First-principles data

| formula | space group | system | functional | remark | result | observed |
|---|---|---|---|---|---|---|
| AgGaTeS | Cc | Cr on Ga's site | the study of a defect (r2SCAN+rVV10, against HSE06's band edges) | - | energy of formation of the defect with the Fermi energy at the gap centre, in the growth limit that favours it 1.46 eV | - |
| orthorhombic CeNi | #63 | - | r2SCAN | - | enthalpy of formation -0.26 eV atom⁻¹ | formation enthalpy = -60.6 kJ/mol (powder, high-temperature direct synthesis calorimetry) |
| HfZr2N | P63/mmc | - | r2SCAN+rVV10 | - | volume 17.7 Å3/atom | - |
| orthorhombic ScCd5(010) surface | #65 | - | RPBE | relaxed again to a volume 9% larger than its try's | RPBE adsorption energy of O -0.22 eV; RPBE adsorption energy of CO -0.01 eV; ΔE_O* − ΔE_CO* from RPBE -0.21 eV | - |